Computed values

When CsLuCl2Br2 (space group R3m, #160) is calculated with r²SCAN, the volume per atom is 33.7 A^3/atom.
When Ta4Fe5Ge (space group P4/mmm, #123) is calculated with MACE-MPA-0 (machine-learned potential), the volume per atom is 13.8 A^3/atom.
Experimentally, unstrained V2MoO8 (Cmm2) has a volume of 13.18 Å³/atom (diffraction). When V2MoO8 (space group Cmm2, #35) (biaxially strained by -1% in the (010) plane) is calculated with PET-OMAD-S (machine-learned potential), the volume per atom is 12.8 A^3/atom.
When V2MoNi (space group P4/mmm, #123) is calculated with PET-OMat-S (machine-learned potential), the volume per atom is 13.4 A^3/atom.
When Mn2ReAl5 (space group Amm2, #38) is calculated with GGA-PBEsol, the volume per atom is 13.8 A^3/atom.
We ran r²SCAN on BaPdGa6 (space group P4/mmm) (+2% biaxial strain in the (001) plane) and found that its volume per atom is 20.7 A^3/atom.
When PtNi2Ga (space group I-4m2, #119) is calculated with GGA-PBEsol, the volume per atom is 12.3 A^3/atom.
Experimentally, C7H9NO6S (P-1) at ambient pressure has a volume of 9.66 Å³/atom (293 K, diffraction). When C7H9NO6S (space group P-1) (at 0.5 GPa) is calculated with rVV10, the volume per atom is 9.2 A^3/atom.
When Cu2CdGeTe4 (space group I-42m, #121) (uniaxially strained by -1% along [001]) is calculated with PET-OMat-S (machine-learned potential), the volume per atom is 29.4 A^3/atom.
When SrPtSi3 (space group I4mm, #107) is calculated with GGA-PBEsol, the volume per atom is 18.2 A^3/atom.
In the lab, C14H10N4O4 (P-1) at ambient pressure shows a volume of 10.53 Å³/atom (298 K, diffraction). We ran r²SCAN+D3(BJ)-ATM on C14H10N4O4 (space group P-1, #2) (at 0.5 GPa) and found that its volume per atom is 9.8 A^3/atom.
When SrRu2Pb2 (space group I4/mmm) is calculated with MS2, the volume per atom is 23.8 A^3/atom.
When CoPt (P4/mmm) is measured, the volume is 13.34 Å³/atom (diffraction). When fct CoPt is calculated with SOGGA, the volume per atom is 12.8 A^3/atom.
Measurements on Cs2MnBr4 (Pnma) find a volume of 38.27 Å³/atom (diffraction). When Cs2MnBr4 (space group I4/mmm, #139) is calculated with r²SCAN+rVV10 (remark: not the ground state), the volume per atom is 36.0 A^3/atom.
When GaSnBi (space group I4mm, #107) (biaxially strained by +1% in the (100) plane) is calculated with HSE, the volume per atom is 25.9 A^3/atom.
When C2Cl6Zn (space group P21/c, #14) (at 2 GPa) is calculated with rVV10, the volume per atom is 21.4 A^3/atom.